According to PBE, rock-salt LaSb (Fm-3m) (+1.5% biaxial strain in the (001) plane, other dimensions held) (remark: without LO-TO splitting) has a highest zone-center phonon frequency of 119 cm-1.

According to r2SCAN, SnGe (F-43m) (remark: without LO-TO splitting) has a highest zone-center phonon frequency of 239 cm-1.

According to PBEsol, rhombohedral NbTa₂N₃ (R32, No. 155) (remark: without LO-TO splitting) has a highest zone-center phonon frequency of 582 cm-1.

At the GFN1-xTB (tight binding) level, trigonal GaInP₂ (P3m1, No. 156) (remark: without LO-TO splitting) shows a highest zone-center phonon frequency of 341 cm-1. When GaInP2 (alloy, F-43m) is measured, the highest zone-centre phonon is 372 cm⁻¹ (infrared transmission).

At the LDA level, NiCl2 (P-3m1) (remark: without LO-TO splitting) shows a highest zone-center phonon frequency of 277 cm-1.

According to LDA, trigonal Ge₂Si (P3̄m1, No. 164) (remark: without LO-TO splitting) has a highest zone-center phonon frequency of 408 cm-1.

At the r2SCAN level, hexagonal InAg (P6̄m2, No. 187) (ε_[112̄0] = +1.5%, uniaxial) (remark: without LO-TO splitting) shows a highest zone-center phonon frequency of 148 cm-1.

According to PET-OMAD-S (machine-learned potential), cubic Pb₂ScSbS₆ (Fm3̄m, No. 225) (remark: without LO-TO splitting) has a highest zone-center phonon frequency of 421 cm-1.

At the LDA level, an isolated sheet of cadmium chloride (remark: without LO-TO splitting) shows a highest zone-center phonon frequency of 242 cm-1.

At the MACE-MPA-0 (machine-learned potential) level, cubic Ca₂OsNaO₆ (Fm3̄m, No. 225) (remark: without LO-TO splitting) shows a highest zone-center phonon frequency of 827 cm-1.

According to PET-OMat-S (machine-learned potential), trigonal Ag₈NaK₃ (P3m1, No. 156) (remark: without LO-TO splitting) has a highest zone-center phonon frequency of 152 cm-1.

At the PBEsol level, rhombohedral TiSiC₂ (R3m, No. 160) (in the HfSiC₂ lattice) (remark: without LO-TO splitting) shows a highest zone-center phonon frequency of 644 cm-1.